Simulation summary

compound & space group & theory & volume per atom [Å³/atom] & lab value \\
\hline
Cu$_{2}$ZrBr$_{6}$ & R-3 & r2SCAN+rVV10 & 26.8 & - \\
Ba2NiWO6 & Fm-3m & r2SCAN+U & 13.2 & volume 13.11 Å³/atom (diffraction) \\
Cs2CaHfO4 & P21/m & r2SCAN & 21.7 & - \\
MgZr$_{2}$S$_{3}$ & P-3m1 & r2SCAN & 18.2 & - \\